Crystal, Space group, Case, Functional, Remark, Result, expt.
ordered Hf0.5Ti0.5O2, I41/a, -, DFT-PBE, doubtful: it includes the strain energy of another functional's geometry, formation energy -3.2 eV per atom, "HfTiO4 (orthorhombic alpha-PbO2 type, disordered, Pbcn): formation enthalpy -2034 kJ/mol (powder, 298 K, oxide-melt solution calorimetry with tabulated oxide enthalpies)"
chalcopyrite AgGaSe2, I-42d, "(110) surface, 4.3 Å film", PBEsol+D3(BJ), -, ionization potential 6.0 eV, -
GaAl3N4, P3m1, "(11-20) surface, 4.7 Å film", DFT-PBEsol, -, ionization potential 5.5 eV, -
AsGa2N(110), C2/m, 3.4 Å slab, DFT-PBEsol, -, ionization potential 4.6 eV, -
CuPdSn8, C222, -, PET-OMat-S (machine-learned potential), -, volume 25 Å³ per atom, -
Ge2N4Sn, I-42d, -, MACE-MPA-0 (machine-learned potential), -, volume 13 Å³ per atom, -
YSc2N3, -, "(110) film, about 9 Å thick ({100} on the underlying cubic axes)", r²SCAN0, -, ionization potential 4.2 eV, -
Ga2Al3, C2/m, "Zn substituting for Ga, 1 in 12", DFT-PBE, -, substitution energy 0.1 eV, -
K4NiPt(11-20), R-3m, 8.0 Å slab, DFT-PBEsol, doubtful: the smearing may have much effect on the result, spin polarisation near the Fermi level -65.54 %; largest spin moment on one atom 0.364 μB, -
ε-FeSi, P213, "Mn substituting for Fe, 25% Mn", PBEsol0, doubtful, calculated widest gap near the Fermi level 1.440 eV; calculated gap between filled and empty levels 1.440 eV; net spin moment of the cell 1 μB; largest spin moment on one atom 2.724 μB, "undoped FeSi (B20, P213): band gap 0.05 eV (at low temperature, approximate)"
ordered Mg0.5Zn0.5Se, P3m1, -, PBE+D3, doubtful: it includes the strain energy of another functional's geometry, formation energy -1.0 eV per atom, -
AlAs2GaIn4P4, P2, "silicon atom occupying an arsenic lattice site, site fraction 1/4", MACE-MPA-0 (machine-learned potential), -, substitution energy 1.2 eV, -
FPSrZn, -, "slab cut parallel to the (100) plane, slab thickness of about 8 Å", PBE+D3(BJ), -, electron affinity 2.6 eV, -
WPt2, Immm, "neutral Pt-on-W antisite, 27-atom cell, Pt-rich", DFT-PBEsol, -, formation energy -0.1 eV, -
CdPbSeTe(11-20), R3m, 8.5 Å slab, DFT-PBEsol, -, ionization potential 4.8 eV, -
CoFePd2(110), Pmmm, 4.4 Å slab, PET-OMat-S (machine-learned potential), -, surface energy 1.5 J/m², -